{"compound": "trigonal Al2Cu(10-10)", "space_group": "P-3m1, No. 164", "system": "thickness t = 12.3 Å", "method": "PBE", "work function [eV]": 4.1}
{"compound": "orthorhombic HfTiSi4(010)", "space_group": "Amm2, No. 38", "system": "thickness t = 7.2 Å", "method": "PBEsol", "work function [eV]": 4.5}
{"compound": "tetragonal InTe (indium monotelluride)", "space_group": "I4/mcm, No. 140", "system": "(101) surface plane, thickness t = 10.7 Å", "method": "optB88-vdW", "work function [eV]": 4.5}
{"compound": "TaW", "space_group": "Cmme", "system": "(110) surface, 6.6 Å film", "method": "PBEsol", "work function [eV]": 4.1}
{"compound": "cubic MgCuSn(110)", "space_group": "F-43m, No. 216", "system": "thickness t = 8.7 Å", "method": "PBEsol", "work function [eV]": 4.3}
{"compound": "monoclinic PdAg2(100)", "space_group": "C2/m, No. 12", "system": "thickness t = 4.2 Å", "method": "PBE", "work function [eV]": 4.5}
{"compound": "rock salt zinc oxide(110)", "system": "thickness t = 7.7 Å", "method": "PBE+D3", "work function [eV]": 5.0, "experimental value": "ZnO (P63mc): work function 4.6 eV"}
{"compound": "rhombohedral TaSTe", "space_group": "R3m, No. 160", "system": "2D slab, thickness of 3 layers", "method": "revPBE", "remark": "doubtful", "work function [eV]": 4.7}
{"compound": "MoN (molybdenum mononitride)", "system": "thin film exposing the (11-20) face, t ≈ 7 Å, outermost Mo atoms replaced with Nb", "method": "r2SCAN", "work function [eV]": 4.1}
{"compound": "α′-Ag3In(111)", "space_group": "Pm-3m, No. 221", "system": "thickness t = 7.3 Å", "method": "PBE", "work function [eV]": 4.4}
{"compound": "anti-ThCr2Si2-type La2BiO2(101)", "system": "thickness t = 11.6 Å", "method": "PBE", "work function [eV]": 1.7}
{"compound": "1T-titanium diselenide", "system": "2D slab, thickness of 2 layers", "method": "LDA", "work function [eV]": 5.5}
{"compound": "rhombohedral NaMoSO(11-20)", "space_group": "R3m, No. 160", "system": "thickness t = 4.6 Å", "method": "AM05", "work function [eV]": 2.6}
{"compound": "LiBi", "space_group": "P4/mmm", "system": "(110) surface, 11.8 Å film", "method": "LDA", "remark": "doubtful", "work function [eV]": 4.1}
{"compound": "LaFeSi", "space_group": "P4/nmm", "system": "(100) surface, 4.0 Å film", "method": "PBE", "remark": "doubtful", "work function [eV]": 2.7, "experimental value": "LaFeSi (P4/nmm): work function 3.2 eV (powder)"}
{"compound": "tetragonal AgCuAl2(110)", "space_group": "P4mm, No. 99", "system": "thickness t = 7.9 Å", "method": "PBE+D3", "work function [eV]": 4.3}
{"compound": "monoclinic SrLaPd4As4(010)", "space_group": "C2/m, No. 12", "system": "thickness t = 4.3 Å", "method": "PBEsol", "work function [eV]": 4.1}